{"formula": "ZrTiO4 (zirconium titanate)", "sg": "I-4m2", "case": "ε_biax = +1% in the (001) plane", "xc": "GGA-PBE", "harmonic mean of the directional hole effective masses [mₑ]": 2.672, "ΔE vs. the undeformed cell [meV atom⁻¹]": 1.951, "mean biaxial stress (tension positive) [GPa]": 2.397}
{"formula": "zinc-blende GaSb", "sg": "F-43m", "xc": "r²SCAN", "remark": "without LO-TO splitting", "highest phonon wavenumber at q = 0 (without LO–TO splitting) [cm^-1]": 225, "experiment": "highest zone-centre phonon 225.6 cm⁻¹ (zinc blende, Raman scattering)"}
{"formula": "HgMg3S2Se2", "sg": "Pmm2", "xc": "PET-MAD-S 1.6+D3(BJ) (machine-learned potential)", "Hill-averaged shear modulus G_H [GPa]": 17.64, "Young's modulus (Voigt–Reuss–Hill average) [GPa]": 47.67, "Poisson's ratio (Hill)": 0.351, "longitudinal wave speed c_L in a polycrystal [km/s]": 4.314, "polycrystalline transverse sound velocity [km/s]": 2.066, "Debye temperature from elastic constants [K]": 236.9}
{"formula": "AuPb2Sn2", "sg": "Ccc2", "case": "ε_biax = -1% in the (001) plane", "xc": "r²SCAN", "DOS near E_F (about ±0.2 eV) [states/eV per atom]": 0.468, "ΔE vs. the undeformed cell [meV atom⁻¹]": 0.964, "mean biaxial stress (tension positive) [GPa]": -0.658}
{"formula": "ZrMoN2", "sg": "R-3m", "case": "+1.5% equibiaxial strain in (10-10), other strain components zero", "xc": "PET-OMat-S (machine-learned potential)", "ΔE vs. the undeformed cell [meV atom⁻¹]": 8.711, "mean biaxial stress (tension positive) [GPa]": 8.051}
{"formula": "beta-sodium acid sulfate", "case": "applied [100]–[010] shear of +2.4%", "xc": "GGA-PBE", "electron effective mass [mₑ]": 0.56}
{"formula": "W2Se3S", "case": "sheet", "xc": "r²SCAN", "remark": "doubtful", "electron affinity (EA) [eV]": 3.60}
{"formula": "Cr3PtSeTe3", "sg": "P3m1", "xc": "GGA-PBEsol", "cell volume per atom [Å^3/atom]": 20.1}
{"formula": "CdHgZnTe3", "sg": "P3m1", "case": "ε_biax = -2.4% in the (0001) plane", "xc": "Stillinger-Weber (force field)", "minimum optical phonon frequency ω_min at the Γ point (imaginary modes negative) [cm^-1]": 35.95}
{"formula": "MoReS3Se", "sg": "Pmm2", "xc": "rev-vdW-DF2", "a-axis length [angstrom]": 3.160, "b-axis length [angstrom]": 12.50, "c [angstrom]": 5.531, "density ρ [g/cm^3]": 6.951, "mean nearest-neighbour distance [angstrom]": 2.423, "shortest Se–neighbor distance in the first coordination shell [angstrom]": 2.544}
{"formula": "SiSn", "sg": "F-43m", "case": "+2% uniaxial strain along [111]", "xc": "PET-OMat-S (machine-learned potential)", "minimum optical phonon frequency ω_min at the Γ point (imaginary modes negative) [cm^-1]": 327.2}
{"formula": "Cd2Zn2Se3Te", "sg": "Cm", "case": "-1.5% biaxial strain in the (001) plane", "xc": "GGA-PBEsol", "theoretical direct gap E_g,dir [eV]": 0.293}
{"formula": "Ga5P2AsSb2", "sg": "Cm", "case": "under uniaxial strain of -3% in the [001] direction", "xc": "GGA-PBEsol", "a-axis length [angstrom]": 13.44, "b-axis length [angstrom]": 4.095, "c [angstrom]": 9.643, "density ρ [g/cm^3]": 5.201, "mean nearest-neighbour distance [angstrom]": 2.413, "shortest Ga–neighbor distance in the first coordination shell [angstrom]": 2.334}
{"formula": "h-TiAl2", "case": "under uniaxial strain of +0.75% in the [001] direction", "xc": "PET-OMat-S (machine-learned potential)", "ΔE vs. the undeformed cell [meV atom⁻¹]": 0.400, "σ (uniaxial, tension positive) [GPa]": 1.063}
{"formula": "ZrHfSi2", "sg": "Pm", "xc": "GGA-PBEsol", "cell volume per atom [Å^3/atom]": 17.0}
{"formula": "Hf2TiO6", "sg": "Immm", "xc": "LDA", "theoretical direct gap E_g,dir [eV]": 1.536}